DFT results

hybrid DFT (HSE06) gives orthorhombic CsLu2CuTeSe3 [No. 36] a computed least direct gap of 1.70 eV and a computed band gap with spin-orbit coupling of 1.37 eV.
DFT (r2SCAN) gives AgAu2Sc3O6 [C2/m] a density of 7.35 g/cm³, an energy above competing phases of 5 meV/atom and a cohesive energy of 5.68 eV/atom.
DFT (PBEsol) gives rhombohedral NaSr6O6F [No. 148] a density of 4.74 g/cm³.
DFT (r2SCAN) gives tetragonal MgCdTeS [No. 139] a volume of 30 Å³ per atom.
r2SCAN+rVV10 predicts that the (100) surface of alpha-stannous sulfide [No. 62] has an ionization energy of 4.6 eV. Measurements on it find an ionisation energy of 4.71 eV (single crystal, (100) face, XPS valence band edge and secondary electron cutoff).
DFT (r2SCAN) gives the (22-1) surface of Nd8O9Se3 [P21/m] an adsorption energy of whole CH4 in r2SCAN of -0.27 eV.
DFT (r2SCAN) gives orthorhombic YNiSi3 [No. 65] a density of 4.74 g/cm³, an energy above competing phases of -12 meV/atom, a cohesive energy of 5.26 eV/atom and a states at Fermi level of 0.25 per eV per atom.
DFT (r2SCAN) gives tetragonal UNi2P2 [No. 139] a density of 9.66 g/cm³, an energy above competing phases of 60 meV/atom, a cohesive energy of 5.20 eV/atom and a states at Fermi level of 0.48 per eV per atom.